When CdPbSTe (R3m) (using the CdSnSTe cell parameters) is calculated with DFT-r2SCAN, the mean distance to the nearest neighbour is 2.891 Å and the mean distance from the Pb site to its 6 nearest neighbours is 3.080 Å.

We ran PBE+U on Cs2Rb4Co2O5 (P42/mnm) and found that its magnetic moment is 0.00 μB/atom.

When In3GaTeSe3 (P3m1) is calculated with PBEsol+D3(BJ) (remark: doubtful: it includes the strain energy of another functional's geometry), the formation energy is -0.37 eV/atom.

We ran DFT-PBE on N₈PbSi₅ (R-3m) (biaxial ε∥ = -1.5%, (0001) plane) and found that its mean in-plane stress, positive in tension is -9.634 GPa.

We ran revPBE on a free-standing 2D crystal of Sb₂SeTe₂ (under an in-plane biaxial strain of +1%) (remark: doubtful) and found that its ionization potential is 5.00 eV.

When S₇TeW₄ (Cm) (-1.6% uniaxial deformation along [100]) is calculated with PBE+D3(BJ), the volume is 18.3 Å³/atom.

When AlGa₄InN₆ (P3m1) (under uniaxial strain of -3% in the [0001] direction, other dimensions fixed) is calculated with MS2, the electron effective mass is 0.18 m_e.

We ran optB86b-vdW on C₂TaTi (P4/mmm) and found that its calculated band gap is 0.00 eV.

We ran DFT-PBE on CoNiSi₂Zr (I-4m2) and found that its magnetic moment is 0.12 μB/atom.

When Li3SbTe3S (R3m) is calculated with DFT-HSE06, the calculated smallest direct gap is 1.093 eV.

We ran DFT-PBE on InMn₂NaTe₄ (I-42m) (+1.5% uniaxial deformation along [110]) and found that its mean transverse strain is -0.582 %.

We ran DFT-PBEsol on AuCuSn2 (Imm2) (-1% uniaxial strain along [010]) and found that its volume is 20.4 Å³/atom.

We ran EAM (force field) on Cu₅Ni₃ (P2/m) and found that its volume is 11.6 Å³/atom.

We ran DFT (LDA) on Co₅NiTa₂Ti₂ (P4mm) and found that its density of states within about 0.2 eV of the Fermi level is 1.358 states/eV per atom, its spin polarisation near the Fermi level is -3.18 % and its largest spin moment on one atom is 0.213 μB.

Experiment gives unstrained BN (hexagonal, P63/mmc) a band gap of 5.95 eV (single crystal, direct, estimated from experiment). We ran DFT-PBE on w-BN (P63mc) (-1% uniaxial strain along [0001]) and found that its calculated band gap is 5.30 eV.

When Si₃Sn (R3m) (-1.5% uniaxial deformation along [0001]) is calculated with CHGNet 0.3.0 (machine-learned potential), the volume is 23.9 Å³/atom.

Experiment gives unstrained SnO2 (rutile, P42/mnm) a highest zone-centre phonon of 776 cm⁻¹ (single crystal, B2g, Raman). We ran MACE-MPA-0 (machine-learned potential) on rutile SnO2 (P42/mnm) (+3% uniaxial strain along [001], other dimensions held) (remark: without LO-TO splitting) and found that its highest zone-center phonon is 678 cm-1.

When AsGaInP (Pmm2) is calculated with DFT-PBEsol, the bulk modulus is 68 GPa.

When Sc3InAlN5 (R3m) is calculated with DFT (LDA), the hole mass (harmonic mean over directions) is 0.602 m_e.

When BaO₆SnSrZr (P4₂/mmc) is calculated with MACE-MPA-0 (machine-learned potential), the formation energy is -2.85 eV/atom.

Experimentally, CdTe (P63mc) has a band gap of 1.47 eV (film, UV-Vis absorption). We ran PBE0 on wurtzite CdTe (P6₃mc) (biaxial ε∥ = -2%, (11-20) plane) and found that its calculated smallest direct gap is 2.189 eV.

We ran DFT-PBE on CuSSe (Pca2₁) (biaxial ε∥ = +1%, (001) plane) and found that its volume is 18.3 Å³/atom.

When AlGaSb₃Tl (P3m1) is calculated with DFT-PBEsol, the volume is 31.4 Å³/atom.

When a free-standing 2D crystal of Ga₂SeTe (under an in-plane biaxial strain of +0.5%) is calculated with PET-OMat-S (machine-learned potential) (remark: without LO-TO splitting), the highest zone-center phonon is 276 cm-1.

We ran DFT-r2SCAN on cubic perovskite CdCsF₃ and found that its volume is 17.9 Å³/atom.

When BNi₄Y (P6/mmm) is calculated with DFT-PBE, the formation energy is -0.49 eV/atom.

When Ni₄PtZn₅ (C2/m) (-3% uniaxial deformation along [100]) is calculated with DFT-PBE (remark: doubtful), the density of states at the Fermi level is 0.257 states/eV per atom.

When O₈Ti₃Zr (P2) (-1.6% uniaxial deformation along [001]) is calculated with HSE03, the calculated smallest direct gap is 4.204 eV.

In experiments on LiCl (Fm-3m), the band gap is 9.4 eV. We ran r2SCAN+SOC on rock-salt LiCl (Fm-3m) and found that its calculated band gap is 7.26 eV.

When Ga₂InN₅Sc₂ (R-3m) is calculated with LAK, the electron effective mass is 0.51 m_e.

When GaInSc₂Se₆ (R3) ((0001)-plane biaxial strain: +3%, cell clamped out of plane) is calculated with DFT-r2SCAN, the mean distance to the nearest neighbour is 2.655 Å, the shortest distance from In to its first shell of neighbours is 2.707 Å and the longest distance from In to its first shell of neighbours is 2.987 Å.

We ran DFT-PBEsol on CaPbZr2O6 (P4mm) and found that its electron effective mass is 0.49 m_e.